* KBe₂BO₃F₂ [R32]: r2SCAN computed minimum direct band gap 6.962 eV; vs experiment: optical gap = 8.43 eV (UV absorption edge)
* Rb2GaF5 [P4/mmm], on the lattice of K2GaF5: AK13 computed minimum direct band gap 8.358 eV
* ordered Si₀.₁₂₅Ge₀.₈₇₅ [I4̄2m]: HSE06 computed minimum direct band gap 1.116 eV
* Sr₃Zn₃BiAs₂H₃ [R3]: r2SCAN computed minimum direct band gap 1.460 eV
* ordered Zn₀.₄Cd₀.₆S₀.₂Se₀.₈ [Imm2], under biaxial strain of -0.75% in the (001) plane: HSE06 computed minimum direct band gap 1.826 eV, ΔE vs. the undeformed cell 0.539 meV/atom, direction-averaged in-plane stress σ_ip (positive for tension) -0.448 GPa
* LiBGeO₄ [I4̄]: optPBE-vdW computed minimum direct band gap 4.850 eV
* ScAlN2 [Pmc21], +1.5% uniaxial strain along [010], other dimensions held: DD-r2SCANH computed minimum direct band gap 3.705 eV
* SnBrI₃ [P2₁]: CAM-B3LYP computed minimum direct band gap 5.106 eV
* SrMgO₂ [P4/nmm], cell parameters taken from BaMgO₂: r2SCAN computed minimum direct band gap 3.529 eV
* Cs₂KLa₃Te₆ [C2/m], cell parameters taken from Cs₂KAc₃Te₆: HSE06 computed minimum direct band gap 2.641 eV
* ordered Mg₀.₂Cd₀.₂Zn₀.₆S [R3m]: r2SCANh computed minimum direct band gap 2.913 eV
* yttrium niobate [P2/c], under uniaxial strain of +2.4% in the [100] direction: HSE06 computed minimum direct band gap 5.418 eV, ΔE vs. the undeformed cell 5.425 meV/atom, longitudinal stress in uniaxial tension (+) or compression (−) 6.018 GPa; vs experiment: unstrained YNbO4 (monoclinic fergusonite, C2/c): band gap = 4.55 eV (powder, UV-vis diffuse reflectance)
* Lu₂CN₂O₂ [P3̄m1]: LDA computed minimum direct band gap 3.626 eV
* LaGaO₂S [P4mm]: DD-r2SCANH computed minimum direct band gap 3.375 eV
* SrMg2Bi2 [I4/mmm], +1% biaxial strain in the (001) plane: QSGW computed minimum direct band gap 0.551 eV
* GaAl₅PAs₅ [P3m1], under biaxial strain of -1.2% in the (0001) plane: HSE06 computed minimum direct band gap 2.320 eV
* potassium hexahydridosilicate [Fm3̄m]: LDA computed minimum direct band gap 2.282 eV
* Ga5BN6 [P3m1]: DSH+SOC computed minimum direct band gap 3.782 eV
* ordered AlSI₀.₅Br₀.₅ [Cm], [010], [100] shear strain component = +1.2%: DSH computed minimum direct band gap 4.036 eV
* calcium orthostannate [Pbam], under biaxial strain of -1.5% in the (001) plane: HISS computed minimum direct band gap 5.729 eV, ΔE vs. the undeformed cell 5.264 meV/atom, direction-averaged in-plane stress σ_ip (positive for tension) -4.451 GPa; vs experiment: unstrained Ca2SnO4 (Pbam): band gap = 5.05 eV
* Mg₂S₃O [P2₁]: HSE06 computed minimum direct band gap 3.056 eV
* InAl₂N₃ [Imm2], (010) biaxial strain, ε_∥ = +1%, ε_⊥ = 0: HSE06 computed minimum direct band gap 2.930 eV
* B₂PAs [P4̄m2]: DD-RSH-CAM computed minimum direct band gap 1.998 eV
* tetragonal silicon disulfide [I4̄2d], under biaxial strain of -1.6% in the (110) plane: M06 computed minimum direct band gap 5.048 eV
* gallium sesquisulfide [Imm2]: HSE06 computed minimum direct band gap 2.766 eV; vs experiment: Ga2S3 (monoclinic, Cc): band gap = 3.05 eV (single crystal, 300 K, thermoreflectance)
* InHfF5 [Imm2]: mTASK computed minimum direct band gap 5.875 eV
* Sc₂InN₃ [P3̄m1], under biaxial strain of -3.6% in the (0001) plane: PBE0 computed minimum direct band gap 3.736 eV
* Ba₂MgS₂I₂ [I4/mmm]: PBEsol+D3(BJ) computed minimum direct band gap 2.582 eV
* ordered Ga₀.₂₅Al₀.₇₅As₀.₂₅Sb₀.₇₅ [R3m]: GW (G0W0 from r2SCAN) computed minimum direct band gap 1.092 eV
* PbCdSTe [P3m1]: PBEsol computed minimum direct band gap 1.038 eV
* SrGaP [P3m1]: HSE06 computed minimum direct band gap 0.822 eV
* GaAl₂Sb₃ [Imm2]: r2SCAN computed minimum direct band gap 1.374 eV